Computed values

[PBEsol] L10 PtFe (P4/mmm): magnetic moment = 1.61 Bohr magnetons per atom [measured: net moment 1.7 μB/atom]
[PBE] TaWMoN3 (R3), Bi substituting for W, under +0.75% of biaxial strain in the (0001) plane, 1 in 4: lattice parameter a = 5.068 Å, cell length c = 8.842 Å, mean dopant-site bond length (CN = 6) = 2.446 Å, change in cell volume per atom = 3.090 %
[r²SCAN] ordered BeCd₀.₅Zn₀.₅Se₂ (Cm): effective mass of electrons = 0.19 m0
[LDA] zinc-blende GaSb (F-43m): lattice parameter a = 6.058 Å, ρ = 5.721 g/cm3, mean NN distance = 2.623 Å, average distance from Sb to its 4 nearest neighbors = 2.623 Å [measured: a = 6.12 Å (zincblende, 293 K), density 5.619 g/cm³ (single crystal, 293 K)]
[MACE-MPA-0 (machine-learned potential)] WMoN2 (Imm2), (100) surface, 5.7 Å film: γ_surf = 2.04 J/m2
[PET-OMat-S (machine-learned potential)] LiZn (Pm3̄m), (110) surface plane, 17.2 Å thick layer: γ_surf = 0.58 J/m2
[MACE-MPA-0 (machine-learned potential)] ordered Ta₀.₅Nb₁.₅O₅ (Pm): atomic volume = 17.7 Å3/atom
[SevenNet-l3i5 (machine-learned potential)] HfNbB₄ (Immm): atomic volume = 9.6 Å3/atom
[PBE+D3(BJ)] aluminum chloride (C2/m), two-dimensional structure, number of layers: 2: electron affinity (EA) = 2.50 eV
[r²SCAN] TiGe2O6 (C222) (remark: doubtful): hole conductivity effective mass (directional harmonic mean) = 3.400 m0
[r²SCAN] Al₃PAs₂ (I4̄m2), neutral Al monovacancy (VAl) (next to 4 As), 30-atom simulation cell: M_tot per cell = 2.995 Bohr magnetons, max. atomic spin moment ms = 0.283 Bohr magnetons
[r²SCAN] NbMoC₂ (P3̄m1), substitutional Ta on the Nb site (TaNb), 25% Ta-doped: lattice parameter a = 3.021 Å, cell length c = 5.645 Å, mean dopant-site bond length (CN = 6) = 2.264 Å, change in cell volume per atom = -0.028 %